{"formula": "Pd4BiAs3", "sg": "Imm2", "xc": "DFT (PBEsol)", "average volume per atom [A^3/atom]": 18.0}
{"formula": "ScSbSe₂Te", "sg": "P1, no. 1", "case": "Sn at the Sb position (SnSb) (next to 6 Se), 1 in 6", "xc": "rVV10", "substitution energy E_sub [eV]": -0.21}
{"formula": "Ca₄Au₂Ge (calcium gold germanide)", "sg": "R3̄m, no. 166", "xc": "optB88-vdW", "density of states N(E) averaged over approximately E_F ± 0.2 eV [states/eV per atom]": 0.342}
{"formula": "Zr4InTe8", "sg": "R-3m", "case": "neutral Te vacancy (3-fold site), 26-atom cell, from the pure elements", "xc": "DFT (PBEsol)", "defect formation energy [eV]": 2.83}
{"formula": "ordered LaPSe₀.₈₇₅S₀.₁₂₅", "sg": "Pm, no. 6", "xc": "PET-OMAD-S+D3(BJ) (machine-learned potential)", "bulk modulus B [GPa]": 54}
{"formula": "La₂Ru₂Ga₂C (lanthanum ruthenium gallium carbide)", "sg": "C2/m, no. 12", "case": "(100)-oriented surface, 12.9 Å film", "xc": "MACE-MPA-0 (machine-learned potential)", "surface energy [J/m²]": 1.51}
{"formula": "TiS₃ (titanium sulfide)", "sg": "P2₁/m, no. 11", "case": "In at the S position (InS) (site 1 of 3), 1 in 24", "xc": "hybrid DFT (HSE06)", "calculated largest gap near E_F [eV]": 0.774, "calculated occupied-unoccupied gap [eV]": 0.000, "experimental value": "TiS3 (P21/m): optical gap = 1.07 eV (at an unstated temperature, from the photocurrent's spectrum, on interconnected ribbons)"}
{"formula": "Mg-Pt-Pd compound MgPtPd₄", "sg": "Cmmm, no. 65", "xc": "r²SCAN+D3(BJ)-ATM", "density of states N(E) averaged over approximately E_F ± 0.4 eV [states/eV per atom]": 0.858}
{"formula": "Ta-In compound Ta₃In", "sg": "Pm3̄n, no. 223", "case": "neutral antisite Ta on the In sublattice (TaIn), 32-atom cell, Ta-rich", "xc": "SOGGA11", "remark": "doubtful: it includes the strain energy of another functional's geometry", "defect formation energy [eV]": -0.94}
{"formula": "ordered Ge₀.₇₅Si₀.₂₅", "sg": "Pmma, no. 51", "case": "Sb at the Ge position (SbGe) (site 1 of 3), 1 in 24", "xc": "hybrid DFT (HSE06)", "remark": "doubtful", "substitution energy E_sub [eV]": 1.16}
{"formula": "CsAg₃F₆ (cesium silver fluoride)", "sg": "P1, no. 1", "case": "neutral vacancy on the F sublattice (VF) (site 5 of 6), 30-atom cell, from the pure elements", "xc": "DFT (PBEsol)", "defect formation energy [eV]": 2.11}
{"formula": "InNiO₃ (indium nickel oxide)", "sg": "Pnma, no. 62", "case": "(001)-oriented surface, 7.6 Å film", "xc": "PET-OMat-S (machine-learned potential)", "surface energy [J/m²]": 1.16}
{"formula": "ordered Sr₂Mg₀.₅Zn₀.₅Sb₁.₅As₀.₅", "sg": "Cm, no. 8", "xc": "hybrid DFT (HSE06)", "average volume per atom [A^3/atom]": 32.0}
{"formula": "ordered Hg₀.₅Mg₀.₅Te", "sg": "R3m, no. 160", "xc": "DFT (r2SCAN)", "calculated largest gap near E_F [eV]": 0.599, "calculated occupied-unoccupied gap [eV]": 0.599}
{"formula": "Cr-Ir-Pt compound CrIrPt₂", "sg": "P4/mmm, no. 123", "case": "Ga at the Pt position (GaPt), 1 in 16", "xc": "DFT (r2SCAN)", "density of states N(E) averaged over approximately E_F ± 0.4 eV [states/eV per atom]": 0.912, "degree of spin polarisation around E_F [%]": 49.41, "M_tot per cell [Bohr magnetons]": 20.82, "largest atomic spin magnetic moment [Bohr magnetons]": 3.033}
{"formula": "ordered Al₀.₇₅Ga₀.₂₅P₀.₅Sb₀.₅", "sg": "Pm, no. 6", "xc": "DFT (r2SCAN)", "formation energy [eV atom⁻¹]": -0.37}
{"formula": "beta-Ge₃N₄", "sg": "P6₃/m, no. 176", "xc": "hybrid DFT (HSE06)", "calculated energy gap [eV]": 3.85}
{"formula": "Pd-Au-Zn compound Pd₉Au₂Zn", "sg": "P4/mmm, no. 123", "case": "Co at the Pd position (CoPd) (site 1 of 4), 1 in 18", "xc": "PET-OMat-S (machine-learned potential)", "substitution energy E_sub [eV]": 0.42}
{"formula": "BaLiOH", "sg": "P4/nmm, no. 129", "xc": "r²SCANh", "calculated largest gap near E_F [eV]": 3.348, "calculated occupied-unoccupied gap [eV]": 3.348}
{"formula": "Sc₃SiC", "sg": "Pm3̄m, no. 221", "case": "Pb at the Si position (PbSi), 1 in 8", "xc": "mBEEF", "density of states N(E) averaged over approximately E_F ± 0.4 eV [states/eV per atom]": 0.426}
{"formula": "Ga7AlN5As3", "sg": "P1", "case": "Cd substituting for Ga (site 7 of 7), 1 in 14", "xc": "DFT (r2SCAN)", "unit-cell parameter a [angstrom]": 3.460, "b-axis length [angstrom]": 6.023, "c-axis length [angstrom]": 12.19, "mean dopant–neighbour distance over the 3 closest atoms [angstrom]": 2.295, "volumetric strain based on volume per atom [%]": 1.450}
{"formula": "Ag₂CuSnSe₄ (silver copper tin selenide)", "sg": "I4̄2m, no. 121", "case": "(100)-oriented surface, 5.7 Å film", "xc": "hybrid DFT (HSE06)", "density of states N(E) averaged over approximately E_F ± 0.2 eV [states/eV per atom]": 0.271}
{"formula": "ordered Al₀.₅In₀.₂₅Ga₀.₂₅Te₀.₂₅Se₀.₇₅", "sg": "Pm, no. 6", "xc": "SCAN+rVV10", "remark": "doubtful: it includes the strain energy of another functional's geometry", "mixing energy relative to In₃GaTeSe₃ and Al₃GaTeSe₃ in the R3m structure [meV atom⁻¹]": -13.70}
{"formula": "Mg-Ni-Al compound MgNi₂Al", "sg": "Fm3̄m, no. 225", "case": "(110)-oriented surface, 10.3 Å film", "xc": "mBEEF", "calculated energy gap [eV]": 0.00}